rhombohedral silver fulminate (AgCNO): theory against experiment

Density: calculated: r2SCAN+D3(BJ) 3.901 g/cm³; r2SCAN+rVV10 3.92 g/cm³; r²SCAN 3.762 g/cm³; derived from the RPA on the volume (on r2SCAN's orbitals) 3.8 g/cm³ | experiment: 3.796 g/cm³ (trigonal, single crystal, X-ray density, X-ray diffraction)
Lattice constant a: calculated: r2SCAN+D3(BJ) 15.32 Å; r²SCAN 15.57 Å; GGA-PBEsol 15.64 Å | experiment: 15.427 Å (trigonal, single crystal, X-ray diffraction); 15.39 Å (diffraction)
Lattice constant c: calculated: GGA-PBEsol 5.676 Å; r2SCAN+D3(BJ) 5.652 Å; r²SCAN 5.674 Å | experiment: 5.713 Å (diffraction); 5.726 Å (trigonal, single crystal, X-ray diffraction)
Volume: calculated: AM05 17.41 Å³/atom; r2SCAN+D3(BJ)-ATM 16.19 Å³/atom; r2SCAN+D3(BJ) 15.95 Å³/atom; r2SCAN+rVV10 15.87 Å³/atom; HSE 17.98 Å³/atom; rev-vdW-DF2 16.49 Å³/atom; PET-OMat-S+D3(BJ) (machine-learned potential) 16.76 Å³/atom; vdW-DF3-opt1 15.98 Å³/atom; r²SCAN 16.54 Å³/atom; PET-MAD-S 1.6 (machine-learned potential) 16.67 Å³/atom; GGA-PBEsol 16.7 Å³/atom; the RPA on the volume (on r2SCAN's orbitals) 16.38 Å³/atom; PBE0 17.86 Å³/atom | experiment: 16.27 Å³/atom (diffraction)